Calculated properties

Within HSE06+D3, Cs5(O2)F5 (space group C2/m) is found to have a ΔHf of -2.32 eV/atom.
Within HSE06, lanthanum(III) bromide (space group P63/mmc) is found to have a theoretical band gap of 3.84 eV. In the lab, LaBr3 (P63/m) shows a band gap of 5.9 eV.
Within r²SCAN, silver tantalate (space group Im-3) is found to have a ΔHf of -2.23 eV/atom.
Within r²SCAN+rVV10, Ag1 Bi1 Na2 (space group Cmme) is found to have a K0 of 24 GPa.